First-principles data

Task: estimate the PET-MAD-S 1.6 (machine-learned potential) result for Ag<sub>2</sub>Ba<sub>2</sub>CS (space group P-6m2, no. 187) (remark: without LO-TO splitting).
Answer: highest zone-center phonon 233 cm-1

Q: What does SCAN give for a sheet of ordered GaSe<sub>0.75</sub>S<sub>0.25</sub>?
A: The ionization potential is 6.21 eV.

Q: What does PET-OMAD-S (machine-learned potential) give for ZrTiN2 (space group P-6m2) (-0.75% biaxial strain in the (0001) plane)?
A: The lowest optical phonon at the zone centre (negative if imaginary) is 205.3 cm⁻¹.

Task: estimate the GFN1-xTB (tight binding) result for tsumoite (bismuth monotelluride) (biaxially strained by -1% in the (0001) plane).
Answer: volume 30.8 Å³/atom
As measured, unstrained BiTe (P-3m1) has a volume of 33.94 Å³/atom (diffraction).

Task: estimate the DFT-PBE result for a sheet of MoO<sub>3</sub> (molybdenum trioxide).
Answer: calculated band gap 1.69 eV

Q: What does DFT-HSE06 give for Al<sub>3</sub>In<sub>2</sub>P<sub>2</sub>As<sub>3</sub> (space group Imm2, no. 44) (fixed Ga<sub>2</sub>Al<sub>3</sub>P<sub>2</sub>As<sub>3</sub> cell)?
A: The calculated smallest direct gap is 2.029 eV.

Task: estimate the DFT-PBEsol result for Zr<sub>2</sub>LaNaO<sub>6</sub> (space group Amm2, no. 38).
Answer: lowest optical phonon at the zone centre (negative if imaginary) -64.94 cm⁻¹

Task: estimate the DFT-PBE result for hexagonal niobium diboride.
Answer: density of states within about 0.2 eV of the Fermi level 0.340 states/eV per atom and mean Fermi velocity 8.167 10⁵ m/s

Task: estimate the DFT-PBEsol result for ordered Hf<sub>0.25</sub>Zr<sub>0.75</sub>S<sub>2</sub> (space group Cmmm, no. 65).
Answer: volume 19.4 Å³/atom

Q: What does DFT-r2SCAN give for ordered Sn<sub>0.125</sub>Si<sub>0.875</sub> (space group Amm2, no. 38) (biaxially strained by -2% in the (001) plane)?
A: The lattice constant a is 3.864 Å, the lattice constant b is 7.739 Å, the lattice constant c is 11.34 Å, the density is 3.088 g/cm³, the mean distance to the nearest neighbour is 2.363 Å and the shortest distance from Sn to its first shell of neighbours is 2.492 Å.

Task: estimate the SevenNet-l3i5 (machine-learned potential) result for AcH2 (space group Fm-3m) (-1.5% uniaxial strain along [111]).
Answer: energy relative to the unstrained cell 0.333 meV/atom and uniaxial stress, positive in tension -0.458 GPa

Q: What does PET-OMAD-S (machine-learned potential) give for CdZnW2O8 (space group P2)?
A: The lowest optical phonon at the zone centre (negative if imaginary) is 70.78 cm⁻¹.

Task: estimate the PET-OMat-S (machine-learned potential) result for TaHfSi<sub>4</sub> (space group F222, no. 22).
Answer: formation energy -0.46 eV/atom

Q: What does BLYP give for CoAg2Al3 (space group P3m1) (spins alternating (0001) planes)?
A: The calculated band gap is 0.00 eV.

Task: estimate the EAM (force field) result for PdCo (space group Pm-3m, no. 221) (remark: doubtful: the cell is unstable against strain in DFT).
Answer: elastic constant C11 142.2 GPa, elastic constant C12 165.9 GPa and elastic constant C44 88.52 GPa

Q: What does DFT-PBEsol give for ordered Sn<sub>0.2</sub>Si<sub>0.8</sub>C (space group P3m1, no. 156)?
A: The formation energy is 0.05 eV/atom.

Q: What does MACE-MPA-0 (machine-learned potential) give for carobbiite (potassium fluoride) (biaxially strained by +1.6% in the (001) plane)?
A: The volume is 20.4 Å³/atom.
In experiments on unstrained KF (Fm-3m), the volume is 19.11 Å³/atom (diffraction).

Task: estimate the PET-OMAD-S (machine-learned potential) result for K<sub>2</sub>GeAs<sub>2</sub> (space group Ibam, no. 72).
Answer: volume 30.3 Å³/atom
Measurements on it find a volume of 30.58 Å³/atom (diffraction).

Task: estimate the PET-OMat-S (machine-learned potential) result for ordered In<sub>0.25</sub>Ga<sub>0.75</sub>P (space group R3m, no. 160) ([1-100] axis strained uniaxially by -1.2%).
Answer: volume 22.1 Å³/atom

Q: What does DFT-PBE give for Ti<sub>2</sub>YKO<sub>6</sub> (space group P4/mmm, no. 123) (P = 1.5 GPa)?
A: The calculated band gap is 1.63 eV.

Task: estimate the DFT-PBEsol result for Ta<sub>2</sub>LiKO<sub>6</sub> (space group R32, no. 155) (remark: without LO-TO splitting).
Answer: highest zone-center phonon 932 cm-1

Q: What does MACE-MPA-0 (machine-learned potential) give for Ta<sub>6</sub>CAsN<sub>4</sub> (space group Pm, no. 6) ([100] axis strained uniaxially by +2%)?
A: The volume is 12.8 Å³/atom.

Q: What does LDA+U+SOC give for half-Heusler titanium cobalt antimonide (P = 2 GPa)?
A: The hole mass (harmonic mean over directions) is 0.815 m_e.
Experimentally, TiCoSb (half-Heusler C1b, F-43m) at ambient pressure has a hole mass of 1.9 m_e (single crystal, heavy holes, ARPES).

Task: estimate the HSE03 result for Ti<sub>2</sub>BiKO<sub>6</sub> (space group P4/mmm, no. 123).
Answer: calculated smallest direct gap 3.282 eV
In experiments on K0.5Bi0.5TiO3 (alloy, P4mm), the optical gap is 3.01 eV (ceramic, direct-gap Tauc plot, UV-visible Tauc plot).

Task: estimate the DFT-PBE result for In<sub>3</sub>AlP<sub>2</sub>As<sub>2</sub> (space group Pm, no. 6).
Answer: volume 26.6 Å³/atom

Task: estimate the DFT-PBE result for BeFeNi2 (space group P4/mmm) (+0.75% biaxial strain in the (001) plane).
Answer: density of states within about 0.2 eV of the Fermi level 0.539 states/eV per atom, spin polarisation near the Fermi level -23.00 %, largest spin moment on one atom 2.626 μB, energy relative to the unstrained cell 0.950 meV/atom and mean in-plane stress, positive in tension 1.682 GPa

Q: What does DFT-PBEsol give for C (carbon) (space group Fd-3m, no. 227)?
A: The calculated band gap is 4.01 eV.
When it is measured, the band gap is 5.45 eV (diamond, 298 K).

Task: estimate the CHGNet 0.3.0 (machine-learned potential) result for ScPtSb (space group F-43m) (on the lattice of YPtSb).
Answer: lowest optical phonon at the zone centre (negative if imaginary) 69.80 cm⁻¹

Task: estimate the DFT-PBE result for anatase titanium dioxide (biaxially strained by +1% in the (001) plane).
Answer: energy relative to the unstrained cell 1.845 meV/atom and mean in-plane stress, positive in tension 2.601 GPa

Q: What does DFT-HSE06 give for ZnTe (zinc telluride) (space group R3m, no. 160)?
A: The calculated band gap is 2.39 eV.
Experimentally, ZnTe (F-43m) has a band gap of 2.26 eV (bulk).

Q: What does DFT-PBE give for ordered Ni<sub>3</sub>Ge<sub>0.5</sub>Si<sub>0.5</sub> (space group P4/mmm, no. 123) (biaxially strained by +2% in the (001) plane) (remark: doubtful: the average over energy may be far from the value at the Fermi level itself, and can even change the other way)?
A: The density of states within about 0.2 eV of the Fermi level is 0.471 states/eV per atom.

Task: estimate the optB88-vdW result for ReSSe (space group P6<sub>3</sub>mc, no. 186).
Answer: formation energy -0.26 eV/atom